Computed values

Q: What does rVV10 give for indium(III) telluride (C2/m, #12)?
A: The cell volume per atom is 37 A^3/atom.
Measurements on In2Te3 (F-43m) find a volume of 35.18 Å³/atom (diffraction).

Task: estimate the HSE12s result for GeLaTi (P4/nmm, #129) (remark: doubtful).
Answer: magnetic moment per atom 0.3 μB/atom

Q: What does SevenNet-0 (machine-learned potential) give for As4GeSnZn2 (I-4, #82)?
A: The cell volume per atom is 25 A^3/atom.

Q: What does DFT (LDA) give for AgCu9 (P4/mmm, #123)?
A: The electronic DOS in a window of about ±0.2 eV centered on the Fermi energy is 0.287 states/eV per atom.

Task: estimate the DFT-PBEsol result for CuMoRh2 (I4/mmm, #139).
Answer: Debye temperature derived from elastic moduli 437.1 K

Task: estimate the r²SCAN+rVV10 result for a neutral O vacancy (site 4 of 4) in CaMg2Ti2O7 (Imm2) (24-atom cell).
Answer: calculated largest energy gap near the Fermi level 2.739 eV and calculated energy gap between occupied and unoccupied states 0.000 eV

Q: What does OFR2 give for Rh_{Co} in CoFe2Ni3Pt2 (P4mm, #99) (on 1 of 4 sublattice sites)?
A: The electronic DOS in a window of about ±0.4 eV centered on the Fermi energy is 0.805 states/eV per atom, the spin polarisation near the Fermi level is -48.60 %, the total magnetic moment per cell is 40.61 μ_B and the highest spin moment of any atom is 3.031 μ_B.

Task: estimate the DFT-HSE06 result for the (10-10) surface plane of Hf6NiSe2 (P-62m, #189) (film thickness 12.7 Å).
Answer: calculated energy band gap 0.0 eV

Q: What does DFT-HSE06 give for Ni_{Cu} in CuRh2Si (Fm-3m, #225) (on 1 of 8 sublattice sites) (remark: doubtful)?
A: The substitutional energy is 0.0 eV.

Task: estimate the DFT-PBEsol result for Pb_{Al} in AlGa5Sb6 (Pmm2, #25) (on 1 of 4 sublattice sites) (remark: doubtful).
Answer: substitutional energy 1.0 eV

Task: estimate the optB86b-vdW result for Co7Ga3 (C2/m, #12).
Answer: magnetic moment per atom 0.7 μB/atom

Q: What does mTASK give for RhS3Sb (P21/m, #11) (remark: doubtful: the gap is so narrow that the bands may be inverted)?
A: The CBM effective mass is 0.65 mₑ.

Q: What does DFT (LDA) give for a two-dimensional crystal of PTe2Ti2 (R-3m, #166) (2-layer stack)?
A: The WF is 5.2 eV.

Task: estimate the DFT-PBEsol result for C_{i}^0 in Ga8PtY2 (P4/mmm, #123) (44-atom host supercell, chemical potentials taken from the elemental phases).
Answer: formation energy 2.0 eV

Task: estimate the DFT-r2SCAN result for MgTl2Cl4 (C2/m).
Answer: cell volume per atom 27 A^3/atom

Task: estimate the HISS result for Pd_{Zn}^0 in Pd6WZn (P4/mmm, #123) (periodic cell with 32 atoms).
Answer: electronic DOS in a window of about ±0.4 eV centered on the Fermi energy 0.253 states/eV per atom

Task: estimate the DFT-HSE06 result for the (010) surface plane of AgAlCdTe3 (Cm, #8) (film thickness 4.4 Å).
Answer: ionization potential (IP) 5.8 eV

Q: What does DFT-r2SCAN give for molybdenum-site vanadium in Mo2NbSi6 (C222, #21) (on 1 of 8 sublattice sites) (remark: doubtful: the average over energy may be far from the value at the Fermi level itself, and can even change the other way)?
A: The electronic DOS in a window of about ±0.4 eV centered on the Fermi energy is 0.283 states/eV per atom.

Q: What does HLE16 give for Be_{Si} in zinc-blende Si0.5Ge0.5 (F-43m, #216) (on 1 of 16 sublattice sites)?
A: The calculated largest energy gap near the Fermi level is 1.169 eV and the calculated energy gap between occupied and unoccupied states is 0.000 eV.
Measurements on Si0.5Ge0.5 (alloy, amorphous) find an optical gap of 1.43 eV (film, hydrogenated a-Si,Ge:H, about 50 at.% Ge, magnetron sputtered, Tauc plot).

Task: estimate the AM05 result for Mn_{Mo} in Fe4MoPt (F-43m, #216) (on 1 of 4 sublattice sites) (remark: doubtful).
Answer: electronic DOS in a window of about ±0.4 eV centered on the Fermi energy 1.008 states/eV per atom, spin polarisation near the Fermi level -8.20 %, total magnetic moment per cell 33.56 μ_B and highest spin moment of any atom 3.545 μ_B

Q: What does DFT-HSE06 give for Ca2Ga2Sr (P4/mbm, #127)?
A: The electronic DOS in a window of about ±0.4 eV centered on the Fermi energy is 0.570 states/eV per atom.

Q: What does vdW-DF2 give for CsMgTlF4 (I4mm)?
A: The calculated largest energy gap near the Fermi level is 4.447 eV and the calculated energy gap between occupied and unoccupied states is 4.447 eV.

Task: estimate the HSE03 result for the (10-10) surface of TiNi2 (P63/mmc) (4.1 Å film).
Answer: calculated energy band gap 0.0 eV

Q: What does DFT (LDA) give for As_{Hg} in orthorhombic mercuric oxide (on 1 of 16 sublattice sites) (remark: doubtful: it includes the strain energy of another functional's geometry)?
A: The substitutional energy is -0.7 eV.